When 2H-NbLiSe2 is calculated with r²SCAN+D4, the cell volume per atom is 18.0 Å3/atom.

We ran r²SCAN on NaTaB2O6 (space group #167) and found that its cell volume per atom is 11.2 Å3/atom.

We ran vdW-DF-cx on rock-salt SnSb and found that its cell volume per atom is 28.4 Å3/atom. When it is measured, the volume is 28.79 Å³/atom (diffraction).

We ran r²SCAN on VO (space group #59) and found that its cell volume per atom is 9.7 Å3/atom. Experiment gives VO (Fm-3m) a volume of 8.74 Å³/atom (diffraction).

When W2Te3O15 (space group #167) is calculated with r²SCAN, the cell volume per atom is 12.0 Å3/atom.

We ran r²SCAN on Li2FeNiH6 (space group Fm-3m) and found that its cell volume per atom is 6.9 Å3/atom.

We ran r²SCAN on Mo2ZnLi2N4 (space group #156) and found that its cell volume per atom is 9.6 Å3/atom.

We ran r²SCAN on In2(BF4)F (space group P-1) and found that its cell volume per atom is 17.7 Å3/atom.

When layered perovskite Sr2MoO4 (space group I4/mmm) is calculated with r²SCAN, the cell volume per atom is 14.2 Å3/atom.

We ran r²SCAN on Na2SiP2 (space group #72) and found that its cell volume per atom is 21.8 Å3/atom.

We ran r²SCAN on MgCoGa (space group P4/nmm) and found that its cell volume per atom is 15.7 Å3/atom.

We ran r²SCAN on AuPt2La4 (space group #15) and found that its cell volume per atom is 28.7 Å3/atom.

We ran r²SCAN on VTaCu6Se8 (space group #115) and found that its cell volume per atom is 22.2 Å3/atom.

We ran HSE on Ga3O3(AsO4) (space group R3m) and found that its cell volume per atom is 11.6 Å3/atom.

We ran r²SCAN on LaAg2In2 (space group I4/mmm) and found that its cell volume per atom is 24.4 Å3/atom.

We ran r²SCAN+U on CoLiNa2F6 (space group #12) and found that its cell volume per atom is 11.1 Å3/atom.